| Formula | Space group | System | Functional | V/N [A^3/atom] | expt. |
|---|---|---|---|---|---|
| AlAuMg₄ | I422 | - | PET-OMAD-S (machine-learned potential) | 20.1 | - |
| Sn₂TiSe₆ | C2/m | biaxial ε∥ = -2%, (001) plane | r2SCAN+rVV10 | 24.5 | - |
| SnGe₃Te₄ | P3m1 | - | r2SCAN+rVV10 | 32.1 | - |
| Pt₂HfSe₅Te | Cm | - | SCAN+rVV10 | 24.1 | - |
| NiFeMn₂ | Pmm2 | at 6 GPa | PBEsol | 10.0 | - |
| molybdenum monoarsenide | P-6m2 | - | LDA | 15.5 | - |
| α-PtO2 | P-3m1 | - | r2SCAN+rVV10 | 11.3 | - |
| CsTcF6 | Fm-3m | - | rSCAN | 28.6 | - |
| Cd₂AgCuBa₂S₅ | Cm | biaxial ε∥ = +0.75%, (001) plane | MACE-MPA-0+D3(BJ) (machine-learned potential) | 23.5 | - |
| Ga₂CuAuO₄ | P-6m2 | - | PBEsol | 11.4 | - |
| LaIn2HgSi | I4mm | - | PET-OMat-S (machine-learned potential) | 25.6 | - |
| InAlN2 | P3m1 | - | PBEsol | 12.9 | - |
| Ga₂Ag₂SeSTe₂ | C2 | biaxial ε∥ = -0.5%, (001) plane | HSE06 | 26.9 | - |
| Na2AcLuSe4 | P2/m | - | r2SCAN | 27.7 | - |
| AlCuNiTi | P6₃mc | - | HSE06 | 13.5 | - |
| YScIn2N4 | P4/mmm | - | HSE06 | 12.8 | - |
| WVZr | Imma | - | BEEF-vdW | 17.7 | - |
| CaAgP | P63/mmc | - | PET-MAD-S 1.6 (machine-learned potential) | 20.8 | CaAgP (P-62m): volume 19.93 Å³/atom (diffraction) |
| AgCuZnAl | P4mm | - | PBEsol | 14.0 | - |
| BiHgAgF₆ | P3 | - | PBEsol | 13.5 | - |
| Mo₅Nb₂Ta | I4/mmm | biaxial ε∥ = -1%, (001) plane | PBEsol | 15.9 | - |
| Pd₃YP | I4mm | - | PET-OMAD-S (machine-learned potential) | 16.9 | - |
| Sn₂AgNi₂Pd | Cmmm | biaxial ε∥ = +2.4%, (100) plane | r2SCAN | 18.2 | - |
| Rb4Li2BiSb | Amm2 | -3% uniaxial strain along [001] | r2SCAN | 40.1 | - |